r²SCAN-L run on CaAlBr6 in Fm-3m finished: cell volume per atom = 37.5 Å³ per atom
GGA-PBEsol run on tetragonal Sr-Pd-Ga-Al compound SrPd2GaAl in I-4m2 finished: cell volume per atom = 19.7 Å³ per atom
r²SCAN run on tetragonal hafnium nickel phosphide Hf4NiP in P4/mcc finished: DOS within ~0.4 eV of EF = 0.755 states/eV per atom
WC run on KLuO2 in P63/mmc (remark: doubtful: it includes the strain energy of another functional's geometry) finished: formation enthalpy = -2.81 eV atom⁻¹
BEEF-vdW run on hexagonal lutetium lithium oxide LuLiO2 in P63/mmc finished: formation enthalpy = -2.92 eV atom⁻¹
r²SCAN run on rhombohedral Sr-Ca-Cu compound SrCa2Cu9 in R-3m, -3% biaxial strain in (0001), no Poisson relaxation (remark: doubtful) finished: E_strain = 18.29 meV per atom
PBEsol+SOC run on L12 Fe3Ga, +1.5% uniaxial deformation along [111], cell otherwise fixed finished: DOS within ~0.2 eV of EF = 0.551 states/eV per atom, maximum atom-resolved spin moment = 2.327 μB, largest single-atom μ_orb (magnitude) = 0.060 μB [expt.: unstrained Fe3Ga (Fm-3m): ordered moment = 2.18 μB (for Fe, 298 K, site D)]
r²SCAN+SOC run on cubic Ti-Ir-Al compound TiIr2Al in Fm-3m finished: DOS within ~0.2 eV of EF = 1.052 states/eV per atom
HSE run on orthorhombic Li2HgSiS2Se2 in Ama2 finished: energy relative to the ordered Fmm2 structure = 12.82 meV per atom
mBJ run on KAlTe2 in P42/m finished: electron band mass = 1.12 m_0
r²SCAN run on tetragonal Mo2N, +0.8% [110] uniaxial strain finished: cell volume per atom = 12.0 Å³ per atom [expt.: unstrained Mo2N (I41/amd): volume = 11.76 Å³/atom (diffraction)]
GGA-PBEsol run on trigonal Sn2GeSeTe2 in P3m1 finished: formation enthalpy = -0.27 eV atom⁻¹
EAM (force field) run on tetragonal Ni-Ag-Cu compound Ni3Ag2Cu2 in I4mm finished: Hill shear modulus = 32.50 GPa, Hill-averaged Young's modulus = 88.90 GPa, c11 = 159.8 GPa, c12 = 65.96 GPa, c13 = 105.1 GPa, c33 = 138.6 GPa
PBEsol+SOC run on FeV2InN in P4/mmm, on the lattice of FeCo2InN finished: magnetization M = 0.32 μB/atom
PET-OMAD-S (machine-learned potential) run on monoclinic palladium platinum bismuth oxide PdPtBi2O8 in P2/m, under biaxial strain of +0.5% in the (100) plane finished: cell volume per atom = 12.9 Å³ per atom
GGA-PBEsol run on tetragonal Nb-Cu compound Nb3Cu4 in I4/mmm finished: cell volume per atom = 14.3 Å³ per atom
MACE-MPA-0 (machine-learned potential) run on Pb2VO4 in I4/mmm (remark: without LO-TO splitting) finished: highest Γ-point phonon frequency = 454 cm⁻¹
GGA-PBEsol run on Zn2SnPbAs2Sb2 in P1 finished: cell volume per atom = 28.6 Å³ per atom
HSE run on monoclinic MgGeIn2Sb2O8 in Cm, same cell size and shape as MgGeAl2In2O8 finished: calculated lowest direct band-gap energy E_dir = 2.443 eV
MS-B86bl run on cubic Ti-Ga compound TiGa7 in Fm-3m, under biaxial strain of +0.5% in the (001) plane finished: DOS within ~0.2 eV of EF = 0.516 states/eV per atom
GGA-PBEsol run on Cd3SbBr3 in Pm finished: harmonic average of the effective mass of holes over crystal directions = 0.184 m_0
MACE-MPA-0 (machine-learned potential) run on tetragonal Tl2CuCl2Br2 in I4/mmm finished: lowest zone-center optical phonon frequency (negative if imaginary) = 24.58 cm⁻¹
r²SCAN run on orthorhombic Y4AsSb2Se in Imma, Imma-type order, 62% pairs of dissimilar atoms finished: ρ_calc = 5.759 g cm⁻³, average nearest-neighbor distance = 2.991 Å, lattice parameter a = 8.508 Å, b-axis length = 12.01 Å, unit cell dimension c = 8.497 Å
GLLB-SC run on orthorhombic mercury chloride HgCl2 in Pnma finished: calculated lowest direct band-gap energy E_dir = 5.147 eV [expt.: band gap = 4.4 eV]
SevenNet-0 (machine-learned potential) run on MnCoPtAu6 in Cm finished: bulk modulus B = 147 GPa
r²SCAN run on BaSrZr2O6 in Imm2 finished: lattice parameter a = 5.893 Å, b-axis length = 8.291 Å, unit cell dimension c = 5.906 Å, ρ_calc = 5.794 g cm⁻³, average nearest-neighbor distance = 2.205 Å, shortest O–X distance (X in the first shell) = 2.095 Å
HSE run on orthorhombic barium erbium palladium oxide BaEr2PdO5 in Immm finished: DOS within ~0.2 eV of EF = 0.062 states/eV per atom, spin polarization near EF = 21.10 %, maximum atom-resolved spin moment = 2.974 μB
HSE run on monoclinic Cd4ZnSTeSe3 in C2 finished: calculated energy gap = 1.51 eV
HSE run on monoclinic nickel palladium tin sulfide NiPdSn2S6 in Cm, same cell size and shape as PdPtSn2S6 finished: calculated energy gap = 1.94 eV
mBJ run on monoclinic H4MnO2Cl2 in C2/m, +3% uniaxial deformation along [001], cell otherwise fixed (remark: not the ground state) finished: maximum atom-resolved spin moment = 4.542 μB
GGA-PBEsol run on SrCu2O2 in I41/amd, +1.5% uniaxial strain along [110] finished: electron band mass = 0.32 m_0
LDA run on hexagonal mercury lead telluride HgPbTe2 in P63mc finished: formation enthalpy = -0.09 eV atom⁻¹